DFT-PBEsol predicts that cubic chromic chloride (Pm-3m) has an atomic volume of 18.8 Å³ per atom. Experimentally, CrCl3 (P3212) has a volume of 22.60 Å³/atom (diffraction).
TM predicts that orthorhombic FeGe2SeTe2 (Immm) (remark: not the ground state; doubtful: it includes the strain energy of another functional's geometry) has a ΔH_f of 0.04 eV/atom.
GFN1-xTB (tight binding) gives 8H-carborundum (P6_3mc) (+1.8% [11-20]/[1-100] shear strain) a calculated minimum direct band gap of 2.811 eV. In experiments on unstrained SiC (3C, F-43m), the smallest direct gap is 6.0 eV (298 K).
r2SCAN+D3(BJ) gives IF5 (Cmc21) (+3% biaxial strain in the (001) plane) a total energy per atom referenced to zero strain of 0.426 meV per atom and an average in-plane normal stress (+ tensile, − compressive) of 0.669 GPa.
MACE-MPA-0 (machine-learned potential) gives orthorhombic Sc5Sb4O (Immm) (remark: without LO-TO splitting) a highest-frequency Γ mode without LO–TO splitting of 260 cm⁻¹.
DFT-PBEsol gives LaRuAl (C2/m) an elastic Debye temperature θ_D of 265.8 K.
DFT-HSE06 predicts that AgAlS2 (P3m1) (-1% uniaxial strain along [11-20]) has a calculated minimum direct band gap of 2.924 eV, a total energy per atom referenced to zero strain of 0.635 meV per atom and an applied uniaxial stress (σ > 0 for tension) of -1.121 GPa. Experiment gives unstrained AgAlS2 (I-42d) a band gap of 3.19 eV (single crystal, 300 K, thermoreflectance).
PET-OMat-S (machine-learned potential) gives cubic Au6BBi2 (Fm-3m) an elastic modulus C11 of 129.0 GPa, an elastic modulus C12 of 98.29 GPa and an elastic modulus C44 of -2.25 GPa.